Task: estimate the r2SCAN result for Ti2AlB2 [P-6m2].
Answer: ΔHf -0.83 eV per atom

Q: What does PBE give for Ca2NiN2 [No. 139]?
A: The calculated direct gap Eg^dir is 0.38 eV.

Task: estimate the r2SCAN+U result for BaMnO4 [I41/a].
Answer: cell volume per atom 15.5 Å³/atom
In experiments on BaMnO4 (Pnma), the volume is 15.10 Å³/atom (diffraction).

Q: What does HSE06 give for LuHfHO3 [No. 2]?
A: The calculated electronic band gap is 5.14 eV.

Task: estimate the r2SCAN result for LuFeSi [No. 62] (non-spin-polarized).
Answer: cell volume per atom 15.6 Å³/atom

Q: What does HSE06 give for RbAg2Cl3 [Immm]?
A: The calculated direct gap Eg^dir is 3.65 eV and the mass density is 4.06 g/cm3.

Q: What does PBE give for spinel FeCr2O4?
A: The ΔHf is -1.69 eV per atom.
Measurements on it find a formation enthalpy of -338.09 kcal/mol (298 K).

Q: What does PBE give for Mn2Ni4InSn [R-3m]?
A: The total magnetic moment per atom is 1.05 μB per atom.

Q: What does r2SCAN give for YCuP2 [No. 129]?
A: The total magnetic moment per atom is 0.00 μB per atom.

Task: estimate the r2SCAN+rVV10 result for USbTe [No. 129].
Answer: ΔHf -0.92 eV per atom

Task: estimate the r2SCAN+U result for MnSnF6 [No. 148].
Answer: ΔHf -2.85 eV per atom

Task: estimate the HSE06 result for TlAuF4 [I4/mcm].
Answer: calculated electronic band gap 2.64 eV

Task: estimate the r2SCAN+U result for Ba2CoFeO6 [No. 12].
Answer: largest atomic magnetic moment 3.90 μB and spontaneous magnetization 0.43 T

Task: estimate the r2SCAN+rVV10 result for Ac2ZrSeS4 [Pmc21].
Answer: mass density 6.33 g/cm3, energy relative to competing phases 28 meV/atom and energy of cohesion 5.85 eV per atom

Task: estimate the a learned potential, harmonic, on a structure that the potential relaxed and DFT didn't result for Rb8Gd2O7 [No. 14].
Answer: wavenumber of the lowest-lying q = 0 optical phonon computed with an ML potential (negative for an unstable mode) 18 cm⁻¹, MLIP highest zone-center phonon frequency without the non-analytical correction 620 cm⁻¹, lowest phonon frequency at cell-doubling wavevectors from a machine-learning potential (negative if imaginary) 11 cm⁻¹, imaginary soft-mode frequency from an ML potential (most negative value, 0 if none) 0 cm⁻¹, highest phonon wavenumber calculated with a machine-learning force field 620 cm⁻¹ and mean phonon frequency ⟨ω⟩ (MLIP) 172 cm⁻¹

Task: estimate the r2SCAN result for NiTa2Se7 [No. 12].
Answer: mass density 7.11 g/cm3, energy relative to competing phases 60 meV/atom, energy of cohesion 4.46 eV per atom and N(EF) 0.38 per eV per atom

Q: What does PBE give for BiNiO(AsO4) [No. 2]?
A: The cell volume per atom is 13.6 Å³/atom.
As measured, BiNiO(AsO4) (P-1) has a volume of 12.98 Å³/atom (diffraction).

Task: estimate the r2SCAN+U result for CoF3 [No. 15].
Answer: mass density 4.01 g/cm3
Measurements on CoF3 (phase not stated) find a density of 3.88 g/cm³ (hexagonal crystals).

Task: estimate the r2SCAN+rVV10 result for rhombohedral Bi2Se3 [R-3m].
Answer: mass density 7.48 g/cm3, energy relative to competing phases -72 meV/atom and energy of cohesion 3.08 eV per atom
When Bi2Se3 (R-3m) is measured, the density is 7.5 g/cm³ (hexagonal, 298 K) and the cohesive energy is 2.62 eV per atom (heats of formation).

Task: estimate the r2SCAN result for W3Tc (1 0 0) [No. 225].
Answer: surface formation energy 3.69 J m⁻²

Task: estimate the r2SCAN+U result for Li2Ni2TeO6 [No. 5].
Answer: total magnetic moment per atom 0.00 μB per atom

Task: estimate the r2SCAN+rVV10 result for Mn3Rh4Sb [R-3m].
Answer: mass density 9.97 g/cm3, energy relative to competing phases -18 meV/atom, energy of cohesion 5.09 eV per atom and N(EF) 0.18 per eV per atom

Task: estimate the r2SCAN result for La2BeP4 [I-42d].
Answer: cell volume per atom 21.6 Å³/atom

Task: estimate the a test of r2SCAN+U's magnetic order (no splitting calculated) result for CoCrO2(OH)2 [Fdd2].
Answer: HSE06-calculated average altermagnetic (AM) splitting of opposite-spin bands 0.000 eV